| crystal | space group | system | theory | remark | magnetic moment [μB/atom] | measured |
|---|---|---|---|---|---|---|
| Ti4WCu3 | P4/mmm | - | TPSS | - | 0.3 | - |
| FePd3 | P4/mmm | - | rVV10 | - | 0.0 | FePd3 (Pm-3m): saturation moment per atom 1.1 μB (magnetic induction) |
| ScZrCuZn | P4mm | - | optB86b-vdW | - | 0.1 | - |
| Co3PtNi2 intermetallic | P3m1, #156 | - | DFT (LDA) | - | 1.1 | - |
| Sc3CoIrSn | I4/mmm | - | DFT-PBEsol | - | 0.0 | - |
| MnCoB | Ima2 | - | hybrid DFT (HSE06) | - | 1.7 | - |
| CoNiCu2 | I-4m2 | - | r²SCAN+SOC | - | 0.6 | - |
| Co2AgAl intermetallic | Fmmm, #69 | - | DFT (r2SCAN) | - | 0.8 | - |
| Nb2CoIr3 | C2/m | - | hybrid DFT (HSE06) | - | 0.2 | - |
| Mo2OF8 | C2/m | - | r²SCAN+rVV10 | - | 0.2 | - |
| BaSrCrTaO6 | F-43m, #216 | P = 4 GPa | hybrid DFT (HSE06) | not the ground state | 0.3 | - |
| Ti2V3S4Se6 | P3m1 | - | DFT-PBEsol | - | 0.1 | - |
| CuSiO3 | Pmma | +3% uniaxial strain along [010], other dimensions held | LC-ωPBE | not the ground state | 0.2 | - |
| MnAl | P4/mmm | - | rVV10 | - | 0.9 | - |
| MnFePd intermetallic | I4mm, #107 | - | optB88-vdW | not the ground state | 2.2 | - |
| L21 Co2FeAl | - | +0.75% [111] uniaxial strain | hybrid DFT (HSE06) | - | 1.3 | unstrained Co2FeAl (Fm-3m): saturation moment per atom 1.38 μB |
| Ti3TaO7 (titanium tantalum oxide) | C2221, #20 | - | hybrid DFT (HSE06) | - | 0.1 | - |
| Ba2Er2O5 (barium erbium oxide) | C2/m, #12 | - | MVS | - | 0.7 | - |
| PbVO2H | P4/mmm, #123 | - | AM05 | not the ground state | 0.2 | - |
| VMnSe2 | P-4m2 | - | rVV10 | - | 0.0 | - |
| MnFe2Pt intermetallic | R-3m, #166 | - | BEEF-vdW | not the ground state | 2.3 | - |
| Fe3Co4Ge | P4/mmm | at 8 GPa | AM05 | - | 1.7 | - |
| Ni9GaGe2 (nickel gallium germanide) | P-3m1, #164 | - | r²SCAN+rVV10 | - | 0.1 | - |
| RbCrF6 (rubidium chromium fluoride) | R-3, #148 | (0001) plane strained biaxially by -1.2% | hybrid DFT (HSE06) | - | 0.1 | - |